| Crystal | Space group | measured | Theory | Remark | Result |
|---|---|---|---|---|---|
| Mg₂Si₂As₃P | C2 | - | HSE06 | - | calculated least direct gap 1.83 eV |
| MoSnO₄F₂ | P1̄ | - | HSE06 | - | calculated least direct gap 4.86 eV; calculated band gap with spin-orbit coupling 4.86 eV |
| Nd₂BI₃Br₆ | P6₃/mcm | - | HSE06 | 4f levels left out | calculated least direct gap 3.77 eV; calculated band gap with spin-orbit coupling 3.62 eV |
| titanium(IV) oxide | Pmmn | TiO2 (anatase, I41/amd): smallest direct gap 3.5 eV; TiO2 (rutile, P42/mnm): density 4.3 g/cm³ (specific gravity) | HSE06 | - | calculated least direct gap 4.77 eV; density 3.62 g/cm³; energy above competing phases 67 meV/atom |
| Bi₂SeS₂ | P2₁/m | - | r2SCAN+D4 | - | calculated least direct gap 1.46 eV |
| SnNaP | P6₃mc | - | HSE06 | - | calculated least direct gap 1.51 eV |
| GdSiBO5 | P21/c | - | HSE06 | - | calculated least direct gap 7.24 eV |
| W₃Te₂Se₄ | Cmcm | - | HSE06 | - | calculated least direct gap 1.66 eV |
| MoMg₃N₄ | I4̄3m | - | HSE06 | - | calculated least direct gap 2.03 eV; density 4.66 g/cm³ |
| Sb₄Te₃Se₆ | P3̄m1 | - | HSE06 | - | calculated least direct gap 0.56 eV; calculated band gap with spin-orbit coupling 0.32 eV |
| NbCu₂AgTe₄ | P4̄2m | - | HSE06 | - | calculated least direct gap 2.00 eV; calculated band gap with spin-orbit coupling 1.32 eV |
| dysprosium ruthenate | Fd3̄m | - | HSE06 | 4f levels left out | calculated least direct gap 1.78 eV |
| lithium metathioborate | I4̄2d | - | HSE06 | - | calculated least direct gap 3.36 eV; density 2.33 g/cm³; energy above competing phases 9 meV/atom |
| potassium tetrasilicate | P1̄ | - | HSE06 | - | calculated least direct gap 5.85 eV |
| lanthanum orthoniobate | P2/c | LaNbO4 (C2/c): optical gap 4.35 eV (from a fit that allows for excitons, at an unstated temperature, by diffuse reflectance, on a powder) | HSE06 | - | calculated least direct gap 5.22 eV |
| SrFeO3 | Pm-3m | SrFeO3 (perovskite, Pm-3m): density 5.488 g/cm³ (from unit-cell volume) | HSE06 | - | calculated least direct gap 1.37 eV; density 5.65 g/cm³; energy above competing phases 43 meV/atom |
| MgBa₂TeO₆ | R3̄m | - | HSE06 | - | calculated least direct gap 4.89 eV |
| WSi₂N₄ | P6̄m2 | - | r2SCANh | - | calculated least direct gap 2.90 eV; calculated band gap with spin-orbit coupling 2.49 eV; density 6.66 g/cm³; energy above competing phases -77 meV/atom |
| Ti₁₃Zn₆O₃₂ | P2/m | - | HSE06 | - | calculated least direct gap 3.37 eV; density 4.62 g/cm³ |
| AgTaO3 | R-3c | AgTaO3 (perovskite type): density 9.244 g/cm³ (X-ray cell volume) | r2SCANh | - | calculated least direct gap 3.30 eV; calculated band gap with spin-orbit coupling 3.15 eV; density 9.28 g/cm³; energy above competing phases -6 meV/atom |
| HgCuSiPS₂ | C2/m | - | HSE06 | - | calculated least direct gap 0.92 eV; calculated band gap with spin-orbit coupling 0.72 eV; density 3.98 g/cm³; energy above competing phases 138 meV/atom |
| Li2CaB4C4 | P2/c | - | HSE06 | - | calculated least direct gap 1.37 eV |
| ordered Mg₀.₇₅Cd₀.₂₅O | Pmn2₁ | - | r2SCANh | - | calculated least direct gap 3.70 eV; calculated band gap with spin-orbit coupling 3.58 eV; density 4.07 g/cm³; energy above competing phases 110 meV/atom |
| Be₂ZnHgTe₄ | P222₁ | - | r2SCAN+rVV10 | - | calculated least direct gap 1.62 eV |
| Mo₁₃Li₉O₂₄ | C2/m | - | r2SCAN+U | - | calculated least direct gap 3.13 eV; calculated band gap with spin-orbit coupling 3.08 eV |
| Al₄Ba₃Sb₂Si₄O₂₂ | P3̄ | - | HSE06 | - | calculated least direct gap 5.19 eV; calculated band gap with spin-orbit coupling 5.19 eV |
| Ba₂GeS₄ | Pnma | - | HSE06 | - | calculated least direct gap 3.39 eV |
| Lu₂GeO₅ | Pnnm | - | HSE06 | - | calculated least direct gap 5.27 eV; density 6.42 g/cm³; energy above competing phases 48 meV/atom |
| TiMn₂O₅ | Cmc2₁ | - | HSE06 | - | calculated least direct gap 2.77 eV; energy above competing phases 49 meV/atom |
| BaPbHf2O6 | R3 | - | r2SCAN | - | calculated least direct gap 4.49 eV |
| Y2O2(CO3) | Cmcm | - | HSE06 | - | calculated least direct gap 6.03 eV |
| TmLaP₂S₂ | Pnma | - | HSE06 | 4f levels left out | calculated least direct gap 1.06 eV; calculated band gap with spin-orbit coupling 0.78 eV |